Calculated properties

* UEuO3 (Pnma): DFT-HSE06 calculated least direct gap 2.09 eV
* Ni4Ti2ZrSb4 (I-42m): DFT-HSE06 calculated least direct gap 1.39 eV, calculated band gap with spin-orbit coupling 0.91 eV, calculated least direct gap with spin-orbit coupling 1.35 eV
* In4MnLiS8 (Cm): DFT-HSE06 calculated least direct gap 0.97 eV
* MoO2H (P21/m): DFT-HSE06 calculated least direct gap 2.91 eV
* molybdenum trioxide (Cmcm): DFT-HSE06 calculated least direct gap 1.92 eV, calculated band gap with spin-orbit coupling 1.10 eV; vs measured: MoO3 (orthorhombic alpha-MoO3, Pnma): smallest direct gap = 3.2 eV (nanostructure, diffuse reflectance spectroscopy); MoO3 (α, orthorhombic): band gap = 3.0 eV (bulk, approximate value)
* Tb2Se3 (Pnma): DFT-HSE06 (remark: 4f levels left out) calculated least direct gap 0.96 eV
* C36H38 (P-1): DFT-HSE06 calculated least direct gap 3.35 eV, calculated band gap with spin-orbit coupling 3.36 eV
* Sn2PtFeNb2 (I-42d): DFT-HSE06 calculated least direct gap 1.25 eV, calculated band gap with spin-orbit coupling 1.08 eV, calculated least direct gap with spin-orbit coupling 1.23 eV